{"compound": "GaAl2PAs2", "space_group": "P3m1", "system": "uniaxial strain ε = +1.5% along [0001]", "method": "DFT-r2SCAN", "volume [Å³ per atom]": 22.2}
{"compound": "ZrTa2WC4", "space_group": "Cmmm", "system": "+3% biaxial strain in the (010) plane, other dimensions held", "method": "DFT-PBEsol", "density of states within about 0.2 eV of the Fermi level [states/eV per atom]": 0.335}
{"compound": "SnSi3O8", "space_group": "C2", "method": "DFT-PBE", "energy of formation [eV per atom]": -2.41}
{"compound": "LaPrV2O6", "space_group": "P4/mmm", "method": "CHGNet 0.3.0 (machine-learned potential)", "shear modulus (Hill average) [GPa]": 37.19, "Young's modulus (Hill average) [GPa]": 103.6, "elastic constant C11 [GPa]": 202.4, "elastic constant C12 [GPa]": 141.0, "elastic constant C13 [GPa]": 137.5, "elastic constant C33 [GPa]": 214.1}
{"compound": "ReNi4", "space_group": "I4/m", "method": "DFT-PBEsol", "density [g/cm³]": 12.62, "mean distance to the nearest neighbour [Å]": 2.483, "lattice constant a [Å]": 5.607, "lattice constant c [Å]": 3.522, "mean distance from the Re site to its 12 nearest neighbours [Å]": 2.497}
{"compound": "Pb2HfZrO6", "space_group": "P4mm", "system": "(110) biaxial strain, ε = -1.6%", "method": "DFT-PBEsol", "volume [Å³ per atom]": 13.9}
{"compound": "GeBr4", "space_group": "P-43m", "system": "+4.5% biaxial strain in the (001) plane", "method": "r2SCAN+D3(BJ)", "volume [Å³ per atom]": 38.6, "lab value": "unstrained GeBr4 (P21/c): volume = 34.68 Å³/atom (93 K, diffraction)"}
{"compound": "In3AlP2Sb2", "space_group": "R3m", "method": "SevenNet-l3i5+D3(BJ) (machine-learned potential)", "elastic constant C44 [GPa]": 15.29, "Poisson's ratio (Hill average)": 0.338, "Vickers hardness (empirical estimate) [GPa]": 2.839, "longitudinal speed of sound in a polycrystal [km/s]": 3.940, "transverse speed of sound in a polycrystal [km/s]": 1.950, "elastic Debye temperature [K]": 213.6}
{"compound": "PbSiGe2", "space_group": "Pmm2", "method": "LAK", "remark": "doubtful", "density of states within about 0.2 eV of the Fermi level [states/eV per atom]": 0.045}
{"compound": "HfSnS4", "space_group": "Cmmm", "system": "(001) biaxial strain, ε = -1%", "method": "DFT-PBE", "volume [Å³ per atom]": 23.1}
{"compound": "Fe2PtNi", "space_group": "Cmmm", "method": "DFT-PBE", "density of states within about 0.2 eV of the Fermi level [states/eV per atom]": 0.641, "mean Fermi velocity [10⁵ m/s]": 4.194, "spin polarisation near the Fermi level [%]": -47.35, "largest spin moment on one atom [μB]": 2.767, "Drude plasma energy (mean over directions) [eV]": 5.891, "resistivity times mean free path, ρλ (mean over directions) [10⁻¹⁶ Ω m²]": 8.246}
{"compound": "Mo4Re", "space_group": "C2/m", "system": "(001) biaxial strain, ε = +0.5%", "method": "DFT-PBEsol", "longest distance from Mo to its first shell of neighbours [Å]": 2.734, "strain normal to the (001) plane [%]": -0.501}